First-principles data

formula  space group  theory  remark  formation energy [eV per atom]  lab value
La2C  P-3m1  PET-OMat-S (machine-learned potential)  -  -0.16  -
TiSn2  I4/mmm, #139  LDA  doubtful: it includes the strain energy of another functional's geometry  -0.19  -
InAl4SbP4  Cm, #8  r2SCAN+SOC  -  -0.55  -
ZrRhPdAg  Pmmm, #47  TPSS  doubtful: it includes the strain energy of another functional's geometry  -0.57  -
Ga5AlAs2Sb4  P3m1, #156  vdW-DF2  doubtful: it includes the strain energy of another functional's geometry  -0.15  -
Pt3Al  I4/mcm  RPA@r2SCAN  -  -0.73  Pt3Al (P4/mbm): formation enthalpy = -280 kJ/mol, or -0.7255 eV/atom (quoted from the de Boer 1988 and Pretorius 1991 compilations)
Zr3MoRu2  P4/mmm, #123  PET-OMat-S (machine-learned potential)  -  -0.42  -
NaCl-type gallium nitride  -  MACE-MPA-0 (machine-learned potential)  -  -0.03  GaN (P63mc): formation enthalpy = -37.7 kcal/mol, or -0.817 eV/atom (N2 equilibrium pressure)
Be3ZnS3Se  P3m1, #156  PBEsol  -  -0.92  -
Sn3As2P  C2/m, #12  r2SCAN+rVV10  -  -0.05  -
In3SnPb2Sb3  R3  revTPSS  doubtful: it includes the strain energy of another functional's geometry  0.03  -
ordered AlP0.5Sb0.5  C2/m, #12  RPA@r2SCAN  doubtful: it includes the strain energy of another functional's geometry  -0.22  -
Nb2InB2  Cmmm, #65  PET-MAD-S 1.6 (machine-learned potential)  -  -0.49  -
MgIn3Sc4Ni2  Amm2, #38  r2SCAN  -  -0.37  -
CaAu2Se2  P-3m1, #164  HSE06  -  -0.73  -
W3GeO8  Immm, #71  LDA  doubtful: it includes the strain energy of another functional's geometry  -2.14  -
SbAlPAs  R3m, #160  r2SCAN  -  -0.09  -
BaCuAs2  R-3m, #166  PBEsol  -  -0.41  -
Hf2Mn2Al3  P6/mmm, #191  PBEsol  not the ground state  -0.10  -
SrCaAuSb  F-43m, #216  HSE06  -  -0.95  -
Pb3MgSe4  R-3m, #166  PET-MAD-S 1.6 (machine-learned potential)  -  -0.85  -
Mg2ScZrAu2Ag2  P-4m2  HSE06  doubtful: it includes the strain energy of another functional's geometry  -0.46  -
GaAl2P2Sb  Imm2, #44  PET-OMat-S (machine-learned potential)  -  -0.37  -
K2InI5  C2, #5  AM05  -  -1.07  -